Calculated properties

Mo2ZrN (space group #129), same cell size and shape as ZrNb2N by LAK -> density of states within about 0.2 eV of the Fermi level 0.540 states/eV per atom
CoSc3 (space group #194), same cell size and shape as Sc3Sn by PBEsol+DMFT -> largest lasting moment of a d shell in the paramagnet 0.486 μB, largest instantaneous moment of a d shell 1.604 μB, mass enhancement of the quasiparticles 1.228
Ti4Si2CN (space group #164) by PET-MAD-S 1.6 (machine-learned potential) -> shear modulus (Hill average) 104.5 GPa, Young's modulus (Hill average) 256.6 GPa, elastic constant C11 253.6 GPa, elastic constant C12 79.26 GPa, elastic constant C13 117.4 GPa, elastic constant C33 293.0 GPa
InSc3N4 (space group #123), +1% axial strain in the [001] direction by r²SCAN -> mean transverse strain -0.242 %
L12 Pt3Cr (space group #221), +0.75% biaxial strain parallel to (110) by MS2 -> volume 14 Å³ per atom [observed: unstrained Pt3Cr (Pm-3m): volume = 14.52 Å³/atom (diffraction)]
LaAg2Au2 (space group Immm) by LDA (remark: doubtful: it includes the strain energy of another functional's geometry) -> energy of mixing from LaAu4 and LaAg4 in the I4/mmm structure -38.96 meV/atom
V3Ti (space group #129) by WC -> density of states within about 0.2 eV of the Fermi level 1.719 states/eV per atom
CuBa2S3 (space group #71) by SevenNet-l3i5 (machine-learned potential) (remark: without LO-TO splitting) -> top optical phonon 247 cm⁻¹